Calculated properties

Experiment gives Ba2ZnS3 (Pnma) a = 12.05, b = 4.21, c = 12.65 Å (diffraction, on the paper's own axes). Experiment gives unstrained Ba2ZnS3 (orthorhombic, Pnma) a density of 4.5 g/cm³ (experimental). Ba2ZnS3 (space group Pnma) (+0.8% biaxial strain in the (001) plane) was studied in HSE06, where its lattice constant a equals 12.16 Å, its lattice constant b equals 4.253 Å, its lattice constant c equals 12.60 Å, its density equals 4.446 g/cm³, its mean distance to the nearest neighbour equals 2.636 Å and its shortest distance from S to its first shell of neighbours equals 2.319 Å. Within PBEsol, fergusonite LuNbO4 (space group C2/c) (remark: doubtful) is found to have an extinction coefficient at 193 nm of 0.952.